Computed values

formula & space group & system & theory & remark & result & observed \\
\hline
CoPt3 & Pm-3m & - & AM05 & - & net magnetic moment μ 0.7 Bohr magnetons per atom & saturation moment per atom = 0.7 μB \\
AlCoPt & C2/m & - & DFT (PBEsol) & - & d_min(Pt–any atom) 2.537 Å & - \\
C8H12Cl4N4O2V2 & P-1 & at 1 GPa & rVV10 & - & computed band gap E_g 1.3 eV & - \\
CuMn3 & Pmmn & -0.75% uniaxial strain along [001] & MACE-MPA-0 (machine-learned potential) & - & strain-induced change in total energy 0.364 meV atom⁻¹; σ (uniaxial, tension positive) -1.277 GPa & - \\
Pt2Co6SiGe3 & P3m1 & - & PET-OMat-S (machine-learned potential) & - & lowest optical phonon frequency at Γ (imaginary shown as negative) 44.02 cm^-1 & - \\
NiIr2 & C2/m & - & DFT (r2SCAN) & - & density 18.50 g cm⁻³; mean NN distance 2.631 Å; lattice parameter a 8.369 Å; unit-cell edge length b 3.762 Å; lattice constant c 5.317 Å; angle between the a and c axes of the conventional cell 108.1 ° & - \\
SrCaS4 & P4/nbm & - & HSE12s & - & computed band gap E_g 2.3 eV & - \\
Fe5SbAs3 & Imm2 & +4.5% shear strain between [001] and [100] & PET-OMat-S (machine-learned potential) & - & strain-induced change in total energy 6.040 meV atom⁻¹; σ_shear 2.989 GPa & - \\
AuYSrS3 & C2/m & - & hybrid DFT (HSE06) & - & computed band gap E_g 0.9 eV & - \\
Pd2PtFe2Mn & P2/m & - & PET-OMat-S (machine-learned potential) & not the ground state & ΔE_f -0.2 eV/atom & - \\
L10 AlTi & - & +2.25% uniaxial strain along [110] & DFT (r2SCAN) & - & lowest optical phonon frequency at Γ (imaginary shown as negative) 269.1 cm^-1 & - \\
IrTi5 & P4/mmm & - & LDA (VWN) & doubtful: it includes the strain energy of another functional's geometry & relative total energy (C2/m phase taken as zero) 43.25 meV atom⁻¹ & - \\
Zn3NiBa2Si2 & P3m1 & - & MACE-MPA-0 (machine-learned potential) & - & C44 21.13 GPa; polycrystalline Poisson's ratio ν (Hill average) 0.280; longitudinal wave velocity of the polycrystalline aggregate 4.003 km s⁻¹; polycrystalline transverse sound velocity 2.212 km s⁻¹; Debye temperature (elastic) 257.1 K & - \\
MgB2S4 & I4/m & - & B3LYP & - & V/N 19 Å^3/atom & - \\
AuRuMn2Sb2 & P-4m2 & +2% uniaxial strain along [110] & rMS-RPBEl & - & V/N 20 Å^3/atom & - \\
Xe & Im-3m & at 0.5 GPa & HISS & - & onset energy of strong light absorption (abs. coeff. 10/μm) 8.546 eV; optical reflectivity at a wavelength of 589 nm 4.820 %; 589 nm refractive index 1.563; Im(ñ) at 589 nm 0.000; 193 nm refractive index 1.748; Im(ñ) at 193 nm 0.000 & Xe (solid, Fm-3m) at ambient pressure: refractive index = 1.443 (at 546.1 nm, solid at the triple point) \\
kesterite-type SnHgCu2S4 & - & - & DFT (PBEsol) & - & V/N 21 Å^3/atom & - \\
CI2Se4 & Pna21 & at 4 GPa & HSE06+D3 & - & computed band gap E_g 2.0 eV & - \\
RuMn3Ti4 & Pmmm & -1.6% biaxial strain in the (001) plane & PET-OMat-S (machine-learned potential) & - & V/N 13 Å^3/atom & - \\
Sn4Se3Te & - & sheet & DFT-LDA & - & ionization energy 4.4 eV & - \\
PtFe3Hf4 & Pmmm & spins ferromagnetic & DFT (r2SCAN) & - & computed band gap E_g 0.0 eV & - \\
Ga4TeS3 & Pm & P1 order with 39% unlike pairs & SevenNet-0+D3(BJ) (machine-learned potential) & - & ΔE_f -0.6 eV/atom & - \\
gamma-CuI & F-43m & - & LDA+U & - & B_0 51 GPa & bulk modulus = 36.6 GPa (powder, high-pressure neutron diffraction) \\
HfLi2F6 & P312 & - & DFT (r2SCAN) & - & V/N 11 Å^3/atom & HfLi2F6 (P-31m): volume = 11.06 Å³/atom (293 K, diffraction) \\